zinc-blende AlP (No. 216) by BEEF-vdW => average volume per atom 20.9 Å³/atom
BiMnO3 (No. 15) by PBE+D3 => spin magnetic moment of Mn 3.42 μB; vs measured: BiMnO3 (monoclinic perovskite, C2): ordered moment 3.2 μB (for Mn, 20 K, neutron powder diffraction)
A15 V3Ir (No. 223) by HSEsol => average volume per atom 12.9 Å³/atom; vs measured: volume 13.70 Å³/atom (diffraction)
Cs2AgBiBr6 (Fm-3m) by vdW-DF-cx => bulk modulus 26 GPa; vs measured: bulk modulus 27.3 GPa